Calculated properties

Task: estimate the r2SCAN+rVV10 result for orthorhombic AlOCl (aluminum chloride oxide) [Pmmn].
Answer: magnetic moment per atom 0.00 μ_B/atom

Q: What does r2SCAN give for cubic La<sub>2</sub>Sr<sub>2</sub>Sb<sub>3</sub> [I2<sub>1</sub>3]?
A: The maximum local moment m<sub>max</sub> is 0.22 μ_B, the volume magnetization μ<sub>0M</sub> is 0.05 T, the spin polarization ratio at the Fermi energy (absolute value) is 90 % and the energy by which FM order is favored over the best competing order is 15.9 meV per magnetic atom.

Task: estimate the r2SCAN result for Lu7Y2Cu6 [I4/mmm].
Answer: calculated density 9.18 g cm⁻³, signed distance to the hull of all other phases (positive above) 25 meV/atom, cohesive energy 4.33 eV per atom and N(E<sub>F</sub>) 0.68 per eV per atom

Task: estimate the HSE06 result for monoclinic BiTaO<sub>4</sub> (bismuth orthotantalate) [C2/c].
Answer: calculated smallest direct band-gap energy E<sub>g</sub>,dir 4.16 eV, calculated E<sub>g</sub>^SOC 3.80 eV, calculated density 9.03 g cm⁻³ and signed distance to the hull of all other phases (positive above) 8 meV/atom
When BiTaO4 (phase not stated) is measured, the band gap is 2.6 eV and the density is 9.149 g/cm³ (from XRD lattice parameters). When BiTaO4 (P-1) is measured, the band gap is 3.06 eV (powder, UV-vis diffuse reflectance).

Task: estimate the r2SCAN result for rhombohedral InBi<sub>2</sub>Se<sub>4</sub>I [R3m].
Answer: magnetic moment per atom 0.00 μ_B/atom

Task: estimate the r2SCAN+D4 result for monoclinic VSbO<sub>4</sub> (vanadium antimonate) [P2<sub>1</sub>/m].
Answer: formation energy per atom -2.10 eV per atom

Q: What does r2SCAN give for tetragonal InPt<sub>2</sub>Y<sub>2</sub> [P4/mbm]?
A: The mean atomic volume is 22.0 A^3/atom.

Task: estimate the r2SCAN result for ferroelectric rubidium dihydrogen orthophosphate.
Answer: formation energy per atom -1.96 eV per atom
Experiment gives RbH2PO4 (I-42d) a formation enthalpy of -1569.7 kJ/mol (298 K).

Q: What does r2SCAN give for trigonal Zn<sub>4</sub>CuLi [P-3m1]?
A: The calculated density is 6.96 g cm⁻³, the signed distance to the hull of all other phases (positive above) is 43 meV/atom, the cohesive energy is 2.00 eV per atom and the N(E<sub>F</sub>) is 0.20 per eV per atom.

Q: What does r2SCAN give for trigonal BeIrRuO [P3m1]?
A: The formation energy per atom is -1.41 eV per atom.

Q: What does phonons alone in PBEsol, at 300 K give for hexagonal SnInRh<sub>3</sub>Sb [P-6m2]?
A: The electronic mean free path ℓ at T = 300 K is 15.8 nm.

Task: estimate the r2SCAN+rVV10 result for tetragonal InNa<sub>2</sub>Br<sub>3</sub> [P4/nmm].
Answer: mean atomic volume 28.6 A^3/atom

Q: What does r2SCAN give for orthorhombic ZnBa<sub>3</sub>S<sub>4</sub> [Cmc2<sub>1</sub>]?
A: The magnetic moment per atom is 0.00 μ_B/atom.

Q: What does r2SCAN+rVV10 give for orthorhombic AgLuSe<sub>2</sub> [P2<sub>1</sub>2<sub>1</sub>2<sub>1</sub>]?
A: The calculated bandgap energy is 1.53 eV.

Task: estimate the r2SCAN+rVV10 result for triclinic SrBa<sub>5</sub>C<sub>12</sub>O<sub>12</sub>N<sub>12</sub> [P-1].
Answer: calculated density 3.82 g cm⁻³, signed distance to the hull of all other phases (positive above) -3 meV/atom and cohesive energy 6.11 eV per atom

Q: What does r2SCAN+rVV10 give for K2PdBi [Cmcm] (remark: the magnetic order is undecided)?
A: The maximum local moment m<sub>max</sub> is 0.11 μ_B, the volume magnetization μ<sub>0M</sub> is 0.04 T, the spin polarization ratio at the Fermi energy (absolute value) is 47 % and the energy by which FM order is favored over the best competing order is 2 meV per magnetic atom.